DFT results

r2SCAN run on Gd1 Tl2 (space group Cmmm, #65) finished: magnetic moment per atom = 0.00 μ_B/atom
r2SCAN run on Co13 Pt2 (space group P-1, #2) finished: ΔE for the lowest-energy site swap of two unlike atoms = -0.05 eV
r²SCAN, against HSE06's band edges run on Ruddlesden-Popper Ba2ZrO4, Rh_Zr center finished: donor level below the CBM = 3.12 eV, acceptor ionization energy = 2.00 eV, distance of the deepest charge transition level from the closer band edge = 2.00 eV
HSE06 run on Ba1 S4 Si1 Sr1 (space group Pnma, #62) finished: heat of formation = -1.75 eV atom⁻¹
r2SCAN run on Na1 Sr2 (space group I4/mmm, #139) finished: volume = 50.0 Å³/atom
r2SCAN run on orthorhombic dichromium boride, no spin finished: volume = 9.2 Å³/atom; vs experiment: Cr2B (I4/mcm): volume 9.67 Å³/atom (diffraction)
r²SCAN+U run on hexagonal FeInO3 (space group P63/mmc) finished: ρ = 6.14 g/cc, E_hull (compound itself excluded from the hull) = 11 meV atom⁻¹
optB86b-vdW run on Ge2 Se3 (space group R-3m, #166) finished: volume = 22.2 Å³/atom
r2SCAN run on Sr3Pd2P3 (space group Cmcm), (001) surface finished: surface energy γ = 0.77 J m⁻²
r2SCAN run on Cu6 Th5 (space group Cmmm, #65) finished: heat of formation = -0.14 eV atom⁻¹
r²SCAN+rVV10 run on Cd1 Cu2 S3 Si1 Te1 (space group Cm, #8) finished: modulus of elasticity in shear = 27 GPa, elastic modulus = 73 GPa
r2SCAN run on Ge1 Ni6 Pr12 (space group Im-3, #204) finished: bulk elastic modulus = 47 GPa
r2SCAN run on Bi1 Li1 Mg1 O4 (space group Imma, #74) finished: bulk elastic modulus = 105 GPa
r²SCAN+U+rVV10 run on Cu7 O32 Ti1 V8 (space group P1, #1) finished: ρ = 4.58 g/cc, E_hull (compound itself excluded from the hull) = 113 meV atom⁻¹
r2SCAN run on Al2 Pt5 Zn1 (space group Cmmm, #65) finished: ρ = 15.70 g/cc, E_hull (compound itself excluded from the hull) = 4 meV atom⁻¹, energy of cohesion = 5.47 eV atom⁻¹, density of states at the Fermi level = 0.14 per eV per atom
r2SCAN run on C3 Hf4 Ru12 (space group P4/mmm, #123) finished: bulk elastic modulus = 271 GPa
r²SCAN+rVV10 run on Au2 F8 Mg1 (space group P2_1/c, #14) finished: bulk elastic modulus = 33 GPa
r2SCAN run on potassium thioarsenite (K3AsS3) (space group P2_13, #198) finished: heat of formation = -1.13 eV atom⁻¹
r2SCAN run on Cu1 Ni2 Ti1 (space group Pmmn, #59) finished: heat of formation = -0.33 eV atom⁻¹
r²SCAN+rVV10 run on As16 Ba12 Na15 Rh1 (space group P1, #1) (remark: the magnetic order is undecided) finished: magnetic moment per atom = 0.00 μ_B/atom
r²SCAN+U run on Cr1 Fe3 O8 Zn2 (space group R-3m, #166) finished: modulus of elasticity in shear = 76 GPa, elastic modulus = 200 GPa
r²SCAN with independent particles and HSE06's gap, where absorption reaches 1 per μm run on In1 P1 S1 Zn1 (space group R3m, #160), gap: HSE06, wavelength: 589, thickness: 500 finished: photon energy at α = 1 × 10⁴ cm⁻¹ = 1.82 eV
an optimally tuned hybrid with spin-orbit coupling run on Nb2 O15 Sb4 (space group P2_1, #4) finished: calculated Eg = 4.19 eV
r2SCAN run on O7 Sc3 Ta1 (space group C222_1, #20) finished: magnetic moment per atom = 0.00 μ_B/atom